Simulation summary

Crystal, Symmetry, System, experimental value, Theory, Remark, Result
ErSF, P4/nmm, -, -, PBEsol+U, not the ground state, largest single-site spin moment (m_max) 2.955 μ_B
intermetallic LaEr2In, P4/mmm, -, -, r2SCAN+SOC, -, largest single-site spin moment (m_max) 2.745 μ_B; highest atom-resolved orbital moment mL in absolute value 1.055 μ_B
GdCuO2 (gadolinium copper oxide), P6_3/mmc, -1% biaxial strain in the (0001) plane, -, DFT-r2SCAN, -, largest single-site spin moment (m_max) 6.912 μ_B; elastic strain energy 1.893 meV atom⁻¹; mean in-plane normal stress in the tension-positive convention -1.920 GPa
O, P42/mnm, at 1.5 GPa, -, HSE06+D3, -, largest single-site spin moment (m_max) 0.830 μ_B
intermetallic MnNbAl, P6_3/mmc, -, -, PBEsol+SOC, -, largest single-site spin moment (m_max) 2.683 μ_B; highest atom-resolved orbital moment mL in absolute value 0.034 μ_B
NiSnF6 (nickel tin fluoride), R-3, -1% uniaxial strain along [0001], -, DFT-HSE06, -, largest single-site spin moment (m_max) 1.818 μ_B; elastic strain energy 0.248 meV atom⁻¹; uniaxial stress σ (positive in tension) -0.564 GPa
Rb2MoF4Br2, I4/mmm, -, -, BEEF-vdW, -, largest single-site spin moment (m_max) 1.673 μ_B
MnS, I-4m2, -, "MnS (α, Fm-3m): ordered moment 5 μB (for Mn, low temperature, neutron diffraction)", DFT-r2SCAN, -, largest single-site spin moment (m_max) 4.268 μ_B
nickel oxide, Cmcm, -, "NiO (rocksalt (cubic), antiferromagnetic, Fm-3m): ordered moment 1.77 μB (for Ni)", PBEsol+SOC, -, largest single-site spin moment (m_max) 1.217 μ_B; highest atom-resolved orbital moment mL in absolute value 0.107 μ_B
CoPb2I6 (cobalt lead iodide), C2/m, -, -, DFT-PBEsol, -, largest single-site spin moment (m_max) 2.298 μ_B
defect chalcopyrite manganese gallium selenide, -, -, "ordered moment 4.8 μB (for Mn, neutron powder diffraction at 4.2 and 3 K)", DFT-r2SCAN, -, largest single-site spin moment (m_max) 4.330 μ_B
BaSrCrTaO6, F-43m, at 6 GPa, -, DFT-r2SCAN, not the ground state, largest single-site spin moment (m_max) 2.488 μ_B
NiRhF6 (nickel rhodium fluoride), R-3, -, -, r2SCAN+rVV10, -, largest single-site spin moment (m_max) 1.807 μ_B
Rb2V2Br5Cl, Amm2, -, -, DFT-HSE06, not the ground state, largest single-site spin moment (m_max) 2.641 μ_B
CaFeOSe, P2_1, -, "CaFeOSe (Cmc21): ordered moment 3.52 μB (for Fe, 5 K, powder neutron diffraction)", BLYP+U, -, largest single-site spin moment (m_max) 3.639 μ_B
NiYScSiO6, R3, -, -, PBEsol+U, -, largest single-site spin moment (m_max) 1.730 μ_B
Cu2SnSiO6, Pmm2, -, -, DFT-PBEsol, not the ground state; doubtful: it relaxed to a cell whose proportions differ from the given one's by over 8%, largest single-site spin moment (m_max) 0.608 μ_B
Ba2LaRuO6 (barium lanthanum ruthenium oxide), R-3, -, "Ba2LaRuO6 (P-1): ordered moment 1.96 μB (powder, for Ru, neutron diffraction)", PBEsol+SOC, not the ground state, largest single-site spin moment (m_max) 1.933 μ_B; highest atom-resolved orbital moment mL in absolute value 0.029 μ_B
orthorhombic gadolinium scandate, -, -2% uniaxial strain along [001], -, DFT-PBEsol, -, largest single-site spin moment (m_max) 6.846 μ_B; elastic strain energy 3.274 meV atom⁻¹; uniaxial stress σ (positive in tension) -4.168 GPa
Eu2FeH6 (europium iron hydride), Fm-3m, +1% biaxial strain in the (001) plane, -, PBEsol+SOC, -, largest single-site spin moment (m_max) 6.512 μ_B; highest atom-resolved orbital moment mL in absolute value 0.385 μ_B
CsRb2MnO4 (cesium rubidium manganese oxide), I-4, on the lattice of CsRb2ReO4, -, DFT-r2SCAN, -, largest single-site spin moment (m_max) 1.563 μ_B
Fe2Sb2O7, C2/m, on the lattice of Fe2As2O7, -, HSE12s, doubtful: it relaxed to a cell whose proportions differ from the given one's by over 8%, largest single-site spin moment (m_max) 3.561 μ_B
iron(III) tantalate, I-4m2, "-3.6% biaxial strain in the (001) plane, other dimensions held", "unstrained FeTaO4 (P42/mnm): ordered moment 2.96 μB (for Fe, 77 K)", r2SCAN+rVV10, doubtful: the result may have an error that comes from the set-up or the analysis, largest single-site spin moment (m_max) 3.841 μ_B
half-Heusler GdPdSb, -, -, -, r2SCAN+SOC, -, largest single-site spin moment (m_max) 6.805 μ_B; highest atom-resolved orbital moment mL in absolute value 0.007 μ_B